Within DFT-PBEsol, BiCuSeO (No. 129) (at 10 GPa) (remark: without LO-TO splitting) is found to have a top zone-centre optical mode of 456 1/cm.

α-quartz silicon dioxide (No. 152) was studied in GW (G₀W₀@PBE), where its computed band-gap energy equals 8.83 eV. In experiments on SiO2 (P3121), the band gap is 9.0 eV (quartz, approximate).

NbMoSe3Te (P3m1) (+1% biaxial strain in the (0001) plane) was studied in r²SCAN+D3(BJ), where its unit cell dimension a equals 3.464 Å, its lattice parameter c equals 13.18 Å, its theoretical density equals 6.710 g/cm³, its mean nearest-neighbour distance equals 2.604 Å, its minimum first-shell coordination distance d_min of Te equals 2.782 Å and its maximum distance from Te to its first-shell neighbors equals 2.782 Å.

Rb5Cl4I (No. 123) was studied in WC, where its computed band-gap energy equals 3.89 eV.

Within optB88-vdW, Ba2ZrTiO6 (barium zirconium titanium oxide) (No. 123) (-1.5% biaxial strain in the (001) plane) (remark: doubtful) is found to have a hole effective mass mh* harmonically averaged over directions of 1.250 m₀.

Within DFT-PBEsol, cubic perovskite barium ruthenate (remark: doubtful) is found to have a net magnetic moment μ of 0.33 μB per atom. When it is measured, the saturation moment per atom is 0.16 μB (3C cubic perovskite).

Within AM05, lithium hafnate (No. 12) is found to have an effective mass of electrons of 0.84 m₀.

GeSi5N8 (No. 6) (-1.6% biaxial strain in the (010) plane) was studied in DFT (LDA), where its mean atomic volume equals 10.4 Å3/atom.

cubic BTO (No. 221) (+1% biaxial strain in the (001) plane) was studied in DFT-PBE, where its minimum optical phonon frequency ω_min at the Γ point (imaginary modes negative) equals -284.5 1/cm.

Ba2BiTaO6 (Pmm2) was studied in mBJ, where its effective mass of electrons equals 1.44 m₀.

Within DFT-PBE, Hg2ZnS3 (P3m1) is found to have a theoretical density of 6.326 g/cm³, a mean nearest-neighbour distance of 2.472 Å, a unit cell dimension a of 4.099 Å, a lattice parameter c of 10.15 Å and a mean distance between the mercury site and the 4 closest atoms of 2.569 Å.

A sheet of NiSBr was studied in DFT (LDA), where its mean nearest-neighbour distance equals 2.259 Å, its geometric thickness (center to center of the outermost atoms) equals 5.286 Å, its unit cell dimension a equals 3.313 Å, its lattice constant b equals 4.528 Å and its mean distance between the nickel site and the 6 closest atoms equals 2.293 Å.

Mo4S3Te5 (No. 8) (-3.6% uniaxial strain along [010]) was studied in r²SCAN+rVV10, where its unit cell dimension a equals 28.45 Å, its lattice constant b equals 3.276 Å, its lattice parameter c equals 5.916 Å, its theoretical density equals 6.847 g/cm³, its mean nearest-neighbour distance equals 2.527 Å and its minimum first-shell coordination distance d_min of Te equals 2.685 Å.

vacancy-ordered double perovskite potassium hexachlorotitanate (No. 225) was studied in LAK (remark: doubtful: it includes the strain energy of another functional's geometry), where its ΔEf equals -2.14 eV/atom. Experimentally, it has a formation enthalpy of -1747 kJ/mol.

Within DFT-PBEsol, Ta3NbO10 (tantalum niobium oxide) (No. 38) (+0.5% uniaxial strain along [100]) is found to have a maximum distance from Nb to its first-shell neighbors of 1.992 Å and a mean ε_trans of -0.043 %.

Within DFT-PBEsol, intermetallic VMnAg5 (No. 8) (+1.12% shear strain between [010] and [001]) (remark: not the ground state) is found to have a mean nearest-neighbour distance of 2.789 Å, a minimum first-shell coordination distance d_min of V of 2.785 Å and a maximum distance from V to its first-shell neighbors of 2.908 Å.

Pb2GeSiO8 (No. 12) was studied in DFT-PBE, where its ΔEf equals -1.32 eV/atom.

Cd4SeTe3 (P3m1) was studied in DFT-r2SCAN, where its computed minimum direct energy gap equals 0.818 eV.

YSc2GaN4 (yttrium scandium gallium nitride) (No. 166) (on the lattice of YSc2InN4) was studied in MACE-MPA-0 (machine-learned potential), where its polycrystalline shear modulus in the Voigt-Reuss-Hill approximation equals 56.42 GPa, its Young's modulus (Voigt–Reuss–Hill average) equals 148.2 GPa, its elastic modulus C11 equals 271.6 GPa, its elastic modulus C12 equals 90.27 GPa, its elastic modulus C13 equals 46.69 GPa and its elastic modulus C33 equals 283.1 GPa.

InGa2Al3N6 (indium gallium aluminum nitride) (No. 157) was studied in PET-MAD-S 1.6 (machine-learned potential), where its mean atomic volume equals 11.5 Å3/atom.

A sheet of tungsten disulphide (+1% biaxial strain in its plane) was studied in DFT-HSE06, where its E_vac − E_VBM equals 6.26 eV.

Within DFT-r2SCAN, rock-salt silver(I) chloride (No. 225) (+2.25% shear strain between [110] and [001]) is found to have a computed band-gap energy of 1.40 eV. As measured, unstrained AgCl (NaCl-type, Fm-3m) has a band gap of 3.25 eV (single crystal, indirect, optical absorption).

Within mBJ, SnLa2TiO6 (tin lanthanum titanium oxide) (No. 148) (on the lattice of ZnLa2TiO6) is found to have a computed band-gap energy of 0.00 eV.

Within DFT-PBEsol, Sr2SnTiO6 (strontium tin titanium oxide) (No. 123) is found to have a computed minimum direct energy gap of 2.292 eV.

Within PET-OMAD-S (machine-learned potential), K2PdCl4 (P4/mmm) (+2.4% biaxial strain in the (100) plane) is found to have a mean atomic volume of 29.7 Å3/atom. In the lab, unstrained K2PdCl4 (P4/mmm) shows a volume of 28.77 Å³/atom (diffraction).

Within DFT-r2SCAN, HfZrMo2Si2 (Pmc21) is found to have a ΔEf of -0.75 eV/atom.

KNaH4N2 (Pm) (at 1.5 GPa) was studied in DFT-PBE, where its effective mass of electrons equals 0.43 m₀.

Within SevenNet-l3i5+D3(BJ) (machine-learned potential), wurtzite indium(III) nitride (-1% biaxial strain in the (11-20) plane) is found to have a minimum optical phonon frequency ω_min at the Γ point (imaginary modes negative) of 84.41 1/cm.

Within DFT (LDA), WCr3O12 (tungsten chromium oxide) (No. 25) (on the lattice of WRe3O12) is found to have a N(E) within ~0.4 eV of EF of 0.209 states/eV per atom and a largest single-site spin moment (m_max) of 0.000 Bohr magnetons.

PbTi2SnO6 (lead titanium tin oxide) (No. 123) (at 12 GPa) was studied in DFT-PBE, where its dilatation ΔV/V equals -5.887 %.

Within PET-OMat-S (machine-learned potential), Pt4AgZnIn2 (P4/mmm) is found to have a polycrystalline shear modulus in the Voigt-Reuss-Hill approximation of 48.17 GPa, a Young's modulus (Voigt–Reuss–Hill average) of 130.8 GPa, an elastic modulus C11 of 192.5 GPa, an elastic modulus C12 of 133.4 GPa, an elastic modulus C13 of 128.4 GPa and an elastic modulus C33 of 210.0 GPa.

Within MACE-MPA-0+D3(BJ) (machine-learned potential), Cs2Sn2Br3I3 (No. 47) is found to have a minimum optical phonon frequency ω_min at the Γ point (imaginary modes negative) of -46.85 1/cm.